First-principles data

r2SCAN meta-GGA run on MnMg₂As₂ in P3̄m1 finished: net magnetization = 0.00 μB per atom
evGW0 run on SnSb2Te4 in R-3m finished: calculated energy band gap = 0.42 eV
r2SCAN meta-GGA run on MgBa₂F₆ in P3̄m1 finished: atomic volume = 14.3 Å3/atom
DFT (PBE) run on InLuBaBr₆ in P3̄1c finished: atomic volume = 41.0 Å3/atom
HSEsol run on CsNiCl3-type CdCsBr₃ finished: net magnetization = 0.00 μB per atom
r2SCAN meta-GGA run on Mn₃K₂S₄ in C222 finished: size of the bipolar splitting = 0.33 eV
PBE0 run on cubic perovskite ZnCsF₃ finished: atomic volume = 15.2 Å3/atom
HSE06 hybrid DFT run on K2NiF4-type ZrBa₂S₄ finished: calculated energy band gap = 1.36 eV
DFT (PBE) run on perovskite CrYO₃ finished: shear modulus = 94 GPa, elastic modulus = 241 GPa
DFT (PBE) run on Ag₃CuSc₄ in Im3̄m finished: atomic volume = 19.6 Å3/atom
r2SCAN meta-GGA run on Ti2MnAl in F-43m finished: density = 4.69 g/cc, decomposition energy (negative if stable) = -71 meV atom⁻¹, cohesive energy per atom = 4.42 eV per atom, DOS(E_F) = 0.05 per eV per atom
r2SCAN+U run on Cu3CoO4 in Pmma finished: atomic volume = 10.2 Å3/atom
HSE06 hybrid DFT run on Mn₂CoLi₄N₃ in C2 finished: calculated lowest direct bandgap = 1.55 eV
r2SCAN+U+rVV10 run on MnGe₃O₇ in R3̄ finished: density = 5.17 g/cc
r2SCAN+D3 run on CuAuI2 in Cmme finished: net magnetization = 0.00 μB per atom
r2SCAN meta-GGA run on GaPO₄ in Cmm2 finished: atomic volume = 22.1 Å3/atom [experiment: GaPO4 (P3121): volume 12.74 Å³/atom (293 K, diffraction)]